First-principles data

GaN with dual cation substitution by Li (8.33%) and Zr (16.7%) in the layered-hexagonal (h-BN-type) phase, layers held planar, σ = 0, single SQS configuration, Ga36Zr8Li4N48
functional: DFT-LDA
remark: not checked against measurements
unit-cell edge length a: 3.378 angstrom
c-axis length: 4.574 angstrom

Be/Si co-doped rocksalt GaN with 16.7% Be and 16.7% Si on the cation sites, σ = 0, single SQS configuration, Ga32Be8Si8N48
functional: DFT-LDA
remark: not checked against measurements
unit-cell edge length a: 4.113 angstrom

Ni3Sn4 (No. 12)
functional: DFT (r2SCAN)
lattice parameter along the a axis: 12.1811 angstrom
lattice constant b: 4.0581 angstrom
unit cell dimension c: 5.203 angstrom
measured: a = 12.214, b = 4.06, c = 5.219 Å (diffraction, on the paper's own axes)

perovskite CaTiO3 with 1 Cd for Ca in 8 formula units, stress-free, space group Pm, pseudocubic axes a ≤ b ≤ c
functional: r2SCAN+rVV10
remark: not checked against measurements
unit-cell edge length a: 3.802 angstrom
lattice constant b: 3.808 angstrom
cell length c: 3.814 angstrom
unit-cell volume per formula unit (V/Z): 55.21 Å³